{"formula": "rhombohedral Pb2SiGe2", "sg": "No. 160", "case": "using the Sn2SiGe2 cell parameters", "xc": "GGA-PBEsol", "mean density of states in a window of roughly ±0.2 eV centred on EF [states/eV per atom]": 0.243}
{"formula": "CoPd5Si3", "sg": "I-4m2", "xc": "PET-OMat-S (machine-learned potential)", "atomic volume [A^3/atom]": 15}
{"formula": "trigonal Ca3Al3Si2TaO14", "sg": "No. 150", "xc": "MACE-MPA-0 (machine-learned potential)", "bulk elastic modulus [GPa]": 101}
{"formula": "trigonal TlCdCrI6", "sg": "No. 149", "xc": "LDA", "net magnetization [μB/atom]": 0.3}
{"formula": "hexagonal MgCdCu3Sn", "sg": "No. 186", "case": "using the MgCdCu3Ga cell parameters", "xc": "PET-OMAD-S (machine-learned potential)", "elastic constant C44 [GPa]": 30.40, "ν (Hill average)": 0.375, "longitudinal wave velocity of the polycrystalline aggregate [km s⁻¹]": 4.913, "shear sound speed (polycrystalline) [km s⁻¹]": 2.197, "elastic Debye temperature θD [K]": 303.4}
{"formula": "C3H12InN", "sg": "R3m", "xc": "HSE06+D3(BJ)", "calculated smallest valence-to-conduction band gap at the same k-point [eV]": 5.944}
{"formula": "tetragonal Nb3Pd2", "sg": "No. 139", "xc": "rMS-RPBEl", "calculated E_gap [eV]": 0.0}
{"formula": "tetragonal HfNb2In", "sg": "No. 123", "xc": "SCAN", "mean density of states in a window of roughly ±0.2 eV centred on EF [states/eV per atom]": 0.918}
{"formula": "orthorhombic Tl3Na6SbAs2O12", "sg": "No. 23", "xc": "HSE06", "calculated smallest valence-to-conduction band gap at the same k-point [eV]": 3.962}
{"formula": "orthorhombic SnHg3S4", "sg": "No. 38", "xc": "SevenNet-0 (machine-learned potential)", "highest zone-center phonon frequency of the computed cell [cm⁻¹]": 246.9, "relative energy vs. I-42m ordering [meV atom⁻¹]": 1.730}
{"formula": "TiFe2Al", "sg": "P4/mmm", "case": "-2.25% biaxial strain in the (100) plane", "xc": "GGA-PBEsol", "remark": "without LO-TO splitting", "highest Γ-point phonon frequency [cm⁻¹]": 400}
{"formula": "rhombohedral NaNCO", "sg": "No. 160", "case": "-2.4% isotropic strain within the (0001) plane", "xc": "GGA-PBEsol", "calculated smallest valence-to-conduction band gap at the same k-point [eV]": 4.576}
{"formula": "tetragonal MnFe3Al4", "sg": "No. 123", "xc": "GGA-PBEsol", "net magnetization [μB/atom]": 0.5}
{"formula": "rhombohedral RbLaSe2", "sg": "No. 166", "case": "using the RbLaS2 cell parameters", "xc": "HSE06", "elastic constant C33 [GPa]": 77.02, "elastic constant C44 [GPa]": 32.80, "ν (Hill average)": 0.299, "longitudinal wave velocity of the polycrystalline aggregate [km s⁻¹]": 4.133, "shear sound speed (polycrystalline) [km s⁻¹]": 2.214, "elastic Debye temperature θD [K]": 235.0}
{"formula": "rhombohedral IrCo6", "sg": "No. 166", "xc": "GAM", "mean density of states in a window of roughly ±0.2 eV centred on EF [states/eV per atom]": 1.171, "spin polarisation of the electronic states near the Fermi level [%]": -69.38, "maximum atom-resolved spin moment [μ_B]": 1.919}
{"formula": "Pb3Hg3S2Te4", "sg": "P4mm", "xc": "r²SCAN", "remark": "doubtful: two programs disagree under PBEsol", "n(589 nm)": 3.531, "589 nm extinction coefficient": 3.335}
{"formula": "tetragonal PtTi4Al5", "sg": "No. 83", "case": "under uniaxial strain of +1.2% in the [001] direction", "xc": "EAM (force field)", "remark": "doubtful: it relaxed to a cell whose proportions differ from the given one's by over 8%", "E_strained − E_unstrained [meV atom⁻¹]": 0.535, "σ (uniaxial, tension positive) [GPa]": 0.806}
{"formula": "trigonal Pb3Zn3S4Te2", "sg": "No. 156", "xc": "HSE06", "formation energy [eV per atom]": -0.5}
{"formula": "Cu2Te", "sg": "Cmcm", "case": "+2% biaxial strain in the (010) plane, other dimensions held", "xc": "r²SCAN+D3(BJ)", "mean density of states in a window of roughly ±0.2 eV centred on EF [states/eV per atom]": 0.410, "E_strained − E_unstrained [meV atom⁻¹]": 3.383, "mean biaxial stress (tension positive) [GPa]": 1.270}
{"formula": "rhombohedral Pb2CaB6O12", "sg": "No. 148", "case": "-1.5% isotropic strain within the (0001) plane", "xc": "rev-vdW-DF2", "directional harmonic mean hole mass ⟨1/mh*⟩⁻¹ [m_0]": 1.584, "E_strained − E_unstrained [meV atom⁻¹]": 3.491, "mean biaxial stress (tension positive) [GPa]": -2.903}
{"formula": "trigonal Rh2Al2Si", "sg": "No. 164", "xc": "r²SCAN", "formation energy [eV per atom]": -0.8}
{"formula": "hexagonal UIr3B2", "sg": "No. 191", "xc": "GGA-PBEsol", "a-axis length [Å]": 5.390, "c-axis lattice parameter [Å]": 3.143, "ρ [g cm⁻³]": 17.57, "average nearest-neighbor distance ⟨dNN⟩ [Å]": 2.361, "shortest U nearest-neighbour distance [Å]": 3.112, "first-shell U bond distance (max.) [Å]": 3.143, "lab value": "a = 5.369, c = 3.181 Å (diffraction)"}
{"formula": "rhombohedral La2ScAlO6", "sg": "No. 148", "xc": "r²SCAN", "formation energy [eV per atom]": -3.8}
{"formula": "trigonal MgAl2SnO6", "sg": "No. 164", "xc": "GGA-PBEsol", "formation energy [eV per atom]": -2.5}